Simulation summary

| Compound | Space group | Case | Functional | Result | experiment |
|---|---|---|---|---|---|
| FeGa2S4 | - | sheet, +0.75% in-plane biaxial strain | DFT (PBE) | density of states within about 0.2 eV of the Fermi level 0.467 states/eV per atom; spin polarisation near the Fermi level -65.53 %; largest spin moment on one atom 3.360 μB | - |
| TaNb3Sb4 | Cm | - | DFT (PBE) | formation energy -0.11 eV per atom | - |
| ordered Ta0.4Nb0.6C | C2/m | - | TPSS | density of states within about 0.2 eV of the Fermi level 0.325 states/eV per atom | - |
| NaSn2As2 | R-3m | biaxially strained by -0.5% in the (0001) plane | PET-OMat-S (machine-learned potential) | volume 26.7 Å³ per atom | unstrained NaSn2As2 (R-3m): volume 25.55 Å³/atom (diffraction) |
| ordered NaCrP0.25As0.75 | Pmm2 | - | DFT (PBEsol) | longest distance from Na to its first shell of neighbours 3.619 Å | - |
| Ta3Al2C3Si2 | R3m | +1.5% biaxial strain in the (10-10) plane, other dimensions held | DFT-LDA | density of states within about 0.2 eV of the Fermi level 0.235 states/eV per atom | - |
| ordered In0.5Ga0.5S | P-6m2 | under 1.5 GPa pressure | hybrid DFT (HSE06) | calculated band gap 1.87 eV | - |
| Au2CuInSn4 | P2/m | uniaxially strained by +0.75% along [100] | DFT (r2SCAN) | volume 23.6 Å³ per atom | - |
| NiCuAl2 | P2/m | biaxially strained by +1% in the (001) plane | DFT (PBEsol) | density of states within about 0.2 eV of the Fermi level 0.367 states/eV per atom; mean Fermi velocity 6.642 10⁵ m/s; energy relative to the unstrained cell 2.273 meV/atom; mean in-plane stress, positive in tension 2.840 GPa | - |
| TaV3O8 | Amm2 | - | DFT (PBEsol) | volume 12.0 Å³ per atom | - |
| Pt2NiAg2Cu7 | Pmmm | - | SevenNet-0 (machine-learned potential) | shear modulus (Hill average) 41.27 GPa; Young's modulus (Hill average) 113.1 GPa; Poisson's ratio (Hill average) 0.370; longitudinal speed of sound in a polycrystal 4.166 km/s; transverse speed of sound in a polycrystal 1.893 km/s; elastic Debye temperature 268.0 K | - |
| TiMo | Cmmm | - | PBE+SOC | calculated band gap 0.00 eV | - |
| Ti3MoN2 | Imm2 | +1.5% uniaxial strain along [001] | DFT (r2SCAN) | longest distance from N to its first shell of neighbours 2.091 Å; mean transverse strain -0.325 % | - |
| TaSe2 | - | sheet | DFT (PBE) | lattice constant a 3.473 Å; mean distance to the nearest neighbour 2.614 Å; height between the outermost atoms 3.355 Å; shortest distance from Se to its first shell of neighbours 2.614 Å; longest distance from Se to its first shell of neighbours 2.614 Å | - |
| Li2NiTiS4 | P2/m | - | PET-OMat-S (machine-learned potential) | volume 15.9 Å³ per atom | - |
| Si4CGe3 | Amm2 | uniaxially strained by -0.5% along [010] | DFT-LDA | density of states within about 0.2 eV of the Fermi level 0.103 states/eV per atom | - |